How well do first-principles methods describe Au (Fm-3m)?

Plasma energy
- calculated, PBE+D3: 8.935 eV
- calculated, RPBE: 9.192 eV
- calculated, PBEsol+SOC: 8.6 eV
- calculated, LDA+SOC: 8.614 eV
- calculated, PW91: 8.822 eV
- calculated, DFT (PBE): 8.765 eV
- calculated, DFT (LDA): 8.931 eV
- calculated, DFT (r2SCAN): 9.139 eV
- calculated, DFT (PBEsol): 8.93 eV
- calculated, PBE+D3(BJ): 8.924 eV
- calculated, GAM: 8.739 eV
- calculated, r2SCAN+D4: 9.181 eV
- calculated, N12: 8.958 eV
- calculated, AM05: 8.962 eV
- measured: 8.9 eV (Drude fit with constant interband permittivity)
- measured: 9.03 eV (Drude fit by eye to infrared optical constants)
- measured: 8.45 eV (Drude fit to optical data)
- measured: 9 eV

Volume
- calculated, DFT (LDA): 16.66 Å³/atom
- calculated, DFT (PBEsol): 17 Å³/atom
- calculated, DFT (r2SCAN): 17.57 Å³/atom
- calculated, MS1: 16.88 Å³/atom
- calculated, RPBE: 18.53 Å³/atom
- calculated, MS0: 16.78 Å³/atom
- calculated, hybrid DFT (HSE06): 17.56 Å³/atom
- calculated, LAK: 19.26 Å³/atom
- calculated, PET-OMAD-S (machine-learned potential): 16.94 Å³/atom
- calculated, PBE+D4: 17.29 Å³/atom
- calculated, PBEsol+D3(BJ): 16.4 Å³/atom
- calculated, SevenNet-0 (machine-learned potential): 18.14 Å³/atom
- calculated, DFT (PBE): 17.95 Å³/atom
- calculated, rSCAN: 17.56 Å³/atom
- measured: 16.88 Å³/atom (293 K, diffraction)

Grüneisen parameter at 300 K
- calculated, DFT (PBEsol): 3.174
- calculated, DFT (LDA): 3.183
- calculated, DFT (r2SCAN): 3.568
- calculated, DFT (PBE): 3.402
- calculated, PET-OMAD-S (machine-learned potential): 3.373
- measured: 3.05 (at normal volume (V/V0 = 1))
- measured: 3.03 (293 K, from expansion)
- measured: 2.95 (fcc, 298 K)
- measured: 2.91 (high-temperature harmonic limit, corrected to fixed volume, thermal expansion and bulk modulus)

Melting point
- calculated, DFT (r2SCAN): 814.7 K
- calculated, DFT (PBEsol): 1080 K
- measured: 1063 °C, or 1336 K (ccp)
- measured: 1064.4 °C, or 1337.6 K (fcc, IPTS-68)
- measured: 1064 °C, or 1337 K (polycrystal, interconnect wire)

C12
- calculated, PBE+rVV10L: 143.8 GPa
- calculated, LAK: 95.22 GPa
- calculated, r2SCAN+D4: 154 GPa
- calculated, DFT (PBEsol): 166.4 GPa
- calculated, MS2: 169.3 GPa
- calculated, rVV10: 125 GPa
- calculated, vdW-DF2: 91.43 GPa
- calculated, DFT (r2SCAN): 147.4 GPa
- calculated, SevenNet-l3i5 (machine-learned potential): 131.5 GPa
- calculated, OFR2: 159 GPa
- calculated, EAM (force field): 157.5 GPa
- calculated, rev-vdW-DF2: 149.7 GPa
- calculated, HSE06+D3: 170 GPa
- calculated, DFT (LDA): 185.3 GPa
- measured: 157 GPa (single crystal, 298 K, adiabatic)
- measured: 163.8 GPa (fcc, single crystal, 298 K, adiabatic)
- measured: 163 GPa (fcc, 298 K)